CrZrHfN3 in I4mm, #107, on the lattice of CrTiHfN3
functional: WC
electronic DOS in a window of about ±0.2 eV centered on the Fermi energy: 0.317 states/eV per atom
DOS spin polarization near EF: -8.68 %
largest on-site spin moment: 2.000 Bohr magnetons

GaAs, at 3 GPa
functional: PET-OMAD-S (machine-learned potential)
atomic volume: 21.8 A^3/atom
observed: GaAs (F-43m) at ambient pressure: volume 22.59 Å³/atom (diffraction)